| Compound | Symmetry | Case | Functional | Remark | Result | measured |
|---|---|---|---|---|---|---|
| rhombohedral SnZrPb2O6 | R3m, No. 160 | +1.6% biaxial strain in the (0001) plane, other dimensions held | LDA | - | avg. NN distance rNN 2.117 Å; shortest Pb–neighbor distance in the first coordination shell 2.418 Å; maximum first-shell Pb–neighbour separation r_max 2.450 Å | - |
| orthorhombic TiZr2Sn3O9 | Amm2, No. 38 | - | PBEsol | - | mean atomic volume 13.7 A^3/atom | - |
| trigonal GaMnLiF6 | P321, No. 150 | - | PBE+U | - | net magnetization 0.56 μB per atom | - |
| orthorhombic Ni2FeMn | Pmmm, No. 47 | -3.6% biaxial strain in the (001) plane | PBE | - | net magnetization 0.00 μB per atom | - |
| delta-MoN | P63mc | - | LDA | - | mean atomic volume 9.7 A^3/atom | volume = 10.01 Å³/atom (diffraction) |
| monoclinic ordered Sn0.25Ge0.75S0.25Se0.75 | Pm, No. 6 | +2.4% uniaxial strain along [010] | rev-vdW-DF2 | - | calculated lowest direct band-gap energy E_dir 0.752 eV | - |
| trigonal YLaTe3 | P3m1, No. 156 | - | MACE-MPA-0 (machine-learned potential) | - | E_f -1.39 eV/atom | - |
| PdAuBi8 | C222 | - | PBEsol | - | mean atomic volume 28.3 A^3/atom | - |
| monoclinic FeKSe2 | C2/c, No. 15 | - | PBE | - | net magnetization 0.00 μB per atom | - |
| WS3 | Pm-3m | +4.5% biaxial strain in the (001) plane | HSE06 | - | calculated electronic band gap 0.00 eV | - |
| monoclinic ordered Y3Sc0.5In0.5N4 | P2/m, No. 10 | +0.5% biaxial strain in the (001) plane | optB88-vdW | - | conduction-band effective mass 0.25 m0 | - |
| tetragonal ordered In0.5Al0.5P | P-4m2, No. 115 | +1.6% biaxial strain in the (001) plane | PW91 | - | wavenumber of the lowest-lying optical phonon at the Brillouin zone centre (negative if imaginary) 102.6 cm-1 | - |
| monoclinic ordered BaSi0.5Ge0.5F6 | C2/m, No. 12 | - | optB86b-vdW | - | hole conductivity effective mass (directional harmonic mean) 3.402 m0 | - |
| monoclinic GeSi2O6 | C2, No. 5 | +1.5% biaxial strain in the (001) plane | PBE | - | strain energy per atom 1.123 meV/atom; average in-plane stress (tensile positive) 1.137 GPa | - |
| orthorhombic ordered Sn0.5Si0.5O2 | Cmmm, No. 65 | +1.6% uniaxial strain along [100] | PBEsol | - | cell length a 6.376 Å; cell parameter along the b axis 6.443 Å; c lattice constant 2.934 Å; theoretical density 5.808 g/cm³; avg. NN distance rNN 1.851 Å; shortest Si–neighbor distance in the first coordination shell 1.788 Å | - |
| hexagonal Ba3NaN | P63/mmc, No. 194 | - | PET-OMat-S (machine-learned potential) | - | mean atomic volume 43.6 A^3/atom | - |
| orthorhombic Al8Cu2PtIr | C222, No. 21 | - | PBE | - | cell length a 4.989 Å; cell parameter along the b axis 8.672 Å; c lattice constant 8.619 Å; theoretical density 6.504 g/cm³; avg. NN distance rNN 2.567 Å | - |
| orthorhombic PdPtSi2 | Pmc21, No. 26 | +2% uniaxial strain along [001] | rev-vdW-DF2 | - | mean atomic volume 15.3 A^3/atom | - |
| rhombohedral SnZnN2 | R3m, No. 160 | - | MACE-MPA-0 (machine-learned potential) | without LO-TO splitting | highest-frequency Γ mode without LO–TO splitting 605 cm-1 | - |
| orthorhombic TaZr2HfO8 | Amm2, No. 38 | - | PBE | doubtful: a missing or small moment may come from starting with too little spin, or none | near-Fermi-level density of states (DOS, window half-width ≈ 0.4 eV) 0.351 states/eV per atom | - |
| Sc2Pb2S5 | - | sheet | WC | - | calculated lowest direct band-gap energy E_dir 1.394 eV | - |
| trigonal TiLu2LaO6 | P3m1, No. 156 | - | PBE | - | theoretical density 8.087 g/cm³; avg. NN distance rNN 2.206 Å; cell length a 3.627 Å; c lattice constant 11.40 Å; avg. NN distance at the Ti site (4 neighbors) 2.092 Å | - |
| spinel Sn3N4 | Fd-3m | at 9 GPa | r²SCAN | - | conduction-band effective mass 0.14 m0 | - |
| rock-salt NaBr | Fm-3m, No. 225 | +4.5% biaxial strain in the (001) plane | PBEsol | - | calculated electronic band gap 3.85 eV | unstrained NaBr (NaCl structure, Fm-3m): band gap = 7.5 eV (approximate value) |